DFT results

Task: estimate the DFT-r2SCAN result for CaMgNiAl₂Si (Cmcm, orthorhombic).
Answer: volume 17.8 Å³/atom

Q: What does DFT-PBEsol give for Li₂BeSi (P6₃/mmc, hexagonal)?
A: The volume is 13.6 Å³/atom.

Q: What does DFT-HSE06 give for Cs2RbYF6 (Fm-3m)?
A: The volume is 23.0 Å³/atom.
In the lab, it shows a volume of 22.29 Å³/atom (diffraction).

Q: What does DFT-r2SCAN give for GaAl3O6 (Pna21) (no spin)?
A: The volume is 9.3 Å³/atom.

Task: estimate the DFT (LDA) result for Li₂IrZn (F4̄3m, cubic).
Answer: volume 12.4 Å³/atom

Q: What does r2SCAN+rVV10 give for Na4CdP2 (R-3m)?
A: The volume is 25.9 Å³/atom.

Q: What does DFT-r2SCAN give for Li₃Ti₂GeB₃O₁₂ (I4̄, tetragonal)?
A: The volume is 10.5 Å³/atom.

Q: What does DFT-r2SCAN give for Ra₁₀V₆O₂₅ (P6̄, hexagonal)?
A: The volume is 19.6 Å³/atom.

Task: estimate the DFT-r2SCAN result for Pt₃Ga₇ (Im3̄m, cubic).
Answer: volume 17.0 Å³/atom

Q: What does r2SCAN+rVV10 give for BiTeBr (P3m1)?
A: The volume is 35.1 Å³/atom.

Task: estimate the DFT-r2SCAN result for CsHBr₂ (C2/m, monoclinic).
Answer: volume 32.8 Å³/atom

Task: estimate the DFT-r2SCAN result for In₅Sn₃ (P2₁/m, monoclinic).
Answer: volume 32.4 Å³/atom

Q: What does DFT-r2SCAN give for Pb₂ZnTeO₆ (R3, rhombohedral)?
A: The volume is 13.0 Å³/atom.

Task: estimate the DFT-PBE result for TlCa₃F₄ (P4/mmm, tetragonal).
Answer: volume 18.6 Å³/atom

Q: What does DFT-PBEsol give for ScPdH (P4/nmm, tetragonal)?
A: The volume is 12.4 Å³/atom.

Q: What does DFT-r2SCAN give for YPd₂Tl (Fm3̄m, cubic)?
A: The volume is 19.6 Å³/atom.